scheelite-type HfGeO4 by PBEsol0 -> strong-absorption edge at α = 10 × 10⁴ cm⁻¹ 7.245 eV, R at 589 nm 10.30 %, n at 589 nm 1.945, imaginary refractive index (589 nm) 0.000, n at 193 nm 2.262, imaginary refractive index (193 nm) 0.000
A15 Mo3Si in Pm-3n by r²SCAN+D3(BJ)-ATM+SOC -> ΔE_f -0.35 eV/atom; vs observed: formation enthalpy -125.2 kJ/mol, or -0.3244 eV/atom (298 K, combustion calorimetry)
Ti2Pd3Pt3 in R-3m, 2 + 2 superlattice by PBEsol -> ΔE_f -0.79 eV/atom
MoP2 in Cmc21 by OFR2 -> electronic density of states near the Fermi level (within about 0.4 eV) 0.184 states/eV per atom
monoclinic Ce2CuAgO2S2 in P21/m, periodic 2/2 multilayer by r2SCAN -> electronic density of states near the Fermi level (within about 0.4 eV) 0.745 states/eV per atom, spin polarization P close to the Fermi level 81.71 %, largest on-site spin moment 0.828 Bohr magnetons
tetragonal Na2SrCaSb2 in P-4m2, periodic 1/1 multilayer by r²SCAN+D3(BJ) (remark: doubtful) -> CBM effective mass 0.59 m_0
cubic NaSrHgBi in F-43m by r2SCAN -> atomic volume 30.7 Å3/atom
monoclinic Sn2Ge2SSe3 in Pm, periodic 4/4 multilayer by r²SCAN+rVV10 -> ΔE_f -0.35 eV/atom
CaCuSb in F-43m by WC -> electronic density of states near the Fermi level (within about 0.4 eV) 0.081 states/eV per atom
Cs2MoI6 in P-3m1 by r2SCAN -> ΔE_f -1.14 eV/atom
Li2Au2SeS in C2/m, 2 + 2 superlattice by TM (remark: doubtful: it includes the strain energy of another functional's geometry) -> ΔE_f -0.54 eV/atom
wurtzite InP by LDA -> elastic stiffness c44 27.99 GPa, isotropic Poisson ratio (VRH) 0.297, empirical Vickers hardness estimate 5.125 GPa, polycrystalline longitudinal sound velocity 4.883 km/s, speed of sound (shear waves, polycrystal) 2.625 km/s, Debye temperature Θ_D from the average sound velocity 300.1 K; vs observed: InP (F-43m): Poisson's ratio 0.292 (isotropic average of measured elastic constants), transverse speed of sound 3.1 km/s, Debye temperature 322 K (calorimetric, low-temperature specific heat); InP (zincblende, F-43m): Knoop hardness 535 kgf/mm², or 5.25 GPa (300 K), longitudinal speed of sound 5.13 km/s (300 K)
monoclinic LaFeC2 in Cc by r2SCAN -> total magnetic moment per atom 0.30 μ_B/atom
La2VWN4 in Pmmm, 3 + 3 superlattice by PBEsol+DMFT -> largest local d moment surviving at long times in the paramagnet 0.280 Bohr magnetons, largest unscreened (instantaneous) d-shell local moment 1.712 Bohr magnetons, mass enhancement m*/m 1.186
orthorhombic Au3InBiSb in Cmme, periodic 2/2 multilayer by r2SCAN -> average distance from Bi to its 6 nearest neighbors 2.919 Å
CaCo2SiGe in I4mm by RPA@r²SCAN -> ΔE_f -0.45 eV/atom